PbY8Ta3O21 [P1] by r2SCANh → volume per atom 13.3 Å³/atom
ZnB144O23 [Cm], no spin by DFT-r2SCAN → volume per atom 7.3 Å³/atom
molybdenite (molybdenum disulfide) [P63/mmc] by r2SCAN+rVV10 → volume per atom 18.1 Å³/atom [measured: volume 17.73 Å³/atom (diffraction)]
TbNi2Si2 [P4/nmm] by DFT-r2SCAN → volume per atom 14.7 Å³/atom [measured: TbNi2Si2 (I4/mmm): volume 14.95 Å³/atom (diffraction)]
Ba3Mg4Si4 [Immm] by DFT-r2SCAN → volume per atom 26.0 Å³/atom
Er4BiSb3 [Pm-3m] by DFT-r2SCAN → volume per atom 29.3 Å³/atom
LiSr2TaO5 [Imma] by HSEsol → volume per atom 13.2 Å³/atom
Lu3NbO7 [P1] by DFT-r2SCAN → volume per atom 12.5 Å³/atom
Ba4BiSe3 [Pm-3m] by r2SCAN+rVV10 → volume per atom 38.4 Å³/atom
Ba24IrSb7(BO3)8 [P-3m1] by HSEsol → volume per atom 23.5 Å³/atom
ZrRh3Ge2 [P63/mmc] by DFT-r2SCAN → volume per atom 15.3 Å³/atom
PaSnGe [Cmcm] by DFT-PBEsol → volume per atom 22.7 Å³/atom